Calculated properties

| crystal | symmetry | method | result | experiment |
|---|---|---|---|---|
| RbLiMoO4 | Cc | DFT-HSE06 | optical permittivity ε_opt 2.48; n 1.57; refractive index anisotropy (Δn) 0.006; sub-gap reflectivity R 0.050; α_e 10.2 Å³ per formula unit | - |
| monoclinic Na5NbO5 | C2/c, no. 15 | DFT-r2SCAN | optical permittivity ε_opt 2.85; ionic contribution to the dielectric constant 4.65; n 1.69; refractive index anisotropy (Δn) 0.099; sub-gap reflectivity R 0.065; α_e 13.9 Å³ per formula unit | - |
| CuSc5S8 | F-43m | DFT-r2SCAN | optical permittivity ε_opt 7.31; ionic contribution to the dielectric constant 7.31; n 2.70; refractive index anisotropy (Δn) 0.000; sub-gap reflectivity R 0.212; α_e 47.9 Å³ per formula unit | - |
| orthorhombic BaHo2O5Zn | Pnma, no. 62 | DFT-r2SCAN | optical permittivity ε_opt 4.21; ionic contribution to the dielectric constant 14.4; n 2.05; refractive index anisotropy (Δn) 0.020; sub-gap reflectivity R 0.119; α_e 15.1 Å³ per formula unit | - |
| orthorhombic HfLa2Se5 | Pnma, no. 62 | DFT-r2SCAN | optical permittivity ε_opt 9.29; ionic contribution to the dielectric constant 12.6; n 3.05; refractive index anisotropy (Δn) 0.113; sub-gap reflectivity R 0.256; α_e 35.1 Å³ per formula unit | - |
| MgWO4 | P2/c | DFT-HSE06 | optical permittivity ε_opt 3.66; n 1.91; refractive index anisotropy (Δn) 0.156; sub-gap reflectivity R 0.098; α_e 8.20 Å³ per formula unit | refractive index 2.0478 (at 633 nm, middle principal value, prism coupler) |
| zinc orthosilicate-III | - | DFT-r2SCAN | optical permittivity ε_opt 3.00; ionic contribution to the dielectric constant 3.45; n 1.73; refractive index anisotropy (Δn) 0.016; sub-gap reflectivity R 0.072; α_e 8.28 Å³ per formula unit | Zn2SiO4 (willemite): refractive index 1.691 (natural mineral); Zn2SiO4 (willemite, R-3): size of the birefringence 0.03 (at 589 nm) |
| rhombohedral Al2B2O7Sr | R32, no. 155 | DFT-HSE06 | optical permittivity ε_opt 2.31; n 1.52; refractive index anisotropy (Δn) 0.068; sub-gap reflectivity R 0.043; α_e 12.2 Å³ per formula unit | - |
| orthorhombic HfMn2O8W | Cmmm, no. 65 | r2SCAN+U and HSE06 | optical permittivity ε_opt 5.12; ionic contribution to the dielectric constant 21.6; n 2.26; refractive index anisotropy (Δn) 0.429; sub-gap reflectivity R 0.150; α_e 19.0 Å³ per formula unit | - |
| CuCoCrF6 | P-31c | r2SCAN+U and HSE06 | optical permittivity ε_opt 2.83; ionic contribution to the dielectric constant 3.98; n 1.68; refractive index anisotropy (Δn) 0.056; sub-gap reflectivity R 0.065; α_e 9.68 Å³ per formula unit | - |
| triclinic Gd2O14S2Te2Zn | P-1, no. 2 | DFT-HSE06 | optical permittivity ε_opt 3.19; n 1.79; refractive index anisotropy (Δn) 0.099; sub-gap reflectivity R 0.079; α_e 29.4 Å³ per formula unit | - |
| monoclinic NaNbS6 | Cc, no. 9 | DFT-r2SCAN | optical permittivity ε_opt 5.87; ionic contribution to the dielectric constant 2.88; n 2.42; refractive index anisotropy (Δn) 0.498; sub-gap reflectivity R 0.173; α_e 25.6 Å³ per formula unit | - |
| pseudowollastonite-type strontium metasilicate | - | DFT-r2SCAN | optical permittivity ε_opt 2.63; ionic contribution to the dielectric constant 4.55; n 1.62; refractive index anisotropy (Δn) 0.036; sub-gap reflectivity R 0.056; α_e 6.27 Å³ per formula unit | refractive index 1.599 (at 589 nm, least principal value, immersion method) |
| La3CrWO6S3 | P63/m | DFT-HSE06 | optical permittivity ε_opt 5.74; n 2.40; refractive index anisotropy (Δn) 0.188; sub-gap reflectivity R 0.169; α_e 31.4 Å³ per formula unit | - |
| CrVO4-type titanium(III) orthophosphate | Cmcm, no. 63 | DFT-HSE06 | optical permittivity ε_opt 3.30; n 1.82; refractive index anisotropy (Δn) 0.095; sub-gap reflectivity R 0.084; α_e 7.00 Å³ per formula unit | - |
| hexagonal perovskite rubidium nickel trichloride | - | r2SCAN+U and HSE06 | optical permittivity ε_opt 2.90; ionic contribution to the dielectric constant 5.21; n 1.70; refractive index anisotropy (Δn) 0.090; sub-gap reflectivity R 0.067; α_e 11.6 Å³ per formula unit | refractive index 1.796 (at 589 nm, along c, grain immersion in white light) |
| GaTaO4 | Pnc2 | DFT-r2SCAN | optical permittivity ε_opt 4.70; ionic contribution to the dielectric constant 18.1; n 2.17; refractive index anisotropy (Δn) 0.097; sub-gap reflectivity R 0.136; α_e 8.42 Å³ per formula unit | - |
| rhombohedral CaO12S3Ti | R3c, no. 161 | DFT-r2SCAN | optical permittivity ε_opt 2.95; ionic contribution to the dielectric constant 9.72; n 1.72; refractive index anisotropy (Δn) 0.010; sub-gap reflectivity R 0.070; α_e 23.4 Å³ per formula unit | - |
| hexagonal NiCN2 (nickel cyanamide) | P63/mmc, no. 194 | r2SCAN and HSE06 | optical permittivity ε_opt 5.47; ionic contribution to the dielectric constant 4.95; n 2.34; refractive index anisotropy (Δn) 1.068; sub-gap reflectivity R 0.161; α_e 5.60 Å³ per formula unit | - |
| triclinic AgF6Pt | P-1, no. 2 | DFT-HSE06 | optical permittivity ε_opt 3.70; n 1.92; refractive index anisotropy (Δn) 0.228; sub-gap reflectivity R 0.100; α_e 12.3 Å³ per formula unit | - |
| LiYbO2 | I41/amd | r2SCAN and PBEsol+U | optical permittivity ε_opt 4.06; n 2.02; refractive index anisotropy (Δn) 0.013; sub-gap reflectivity R 0.114; α_e 5.78 Å³ per formula unit | - |
| BaEr2S4 | Pnma | DFT-HSE06 | optical permittivity ε_opt 5.27; n 2.30; refractive index anisotropy (Δn) 0.056; sub-gap reflectivity R 0.155; α_e 24.7 Å³ per formula unit | - |
| cubic zirconium oxide sulfide | - | DFT-HSE06 | optical permittivity ε_opt 6.58; n 2.57; refractive index anisotropy (Δn) 0.000; sub-gap reflectivity R 0.193; α_e 7.27 Å³ per formula unit | - |
| KCr3O8 | C2/m | r2SCAN+U and HSE06 | optical permittivity ε_opt 3.62; ionic contribution to the dielectric constant 3.71; n 1.90; refractive index anisotropy (Δn) 0.243; sub-gap reflectivity R 0.097; α_e 19.8 Å³ per formula unit | - |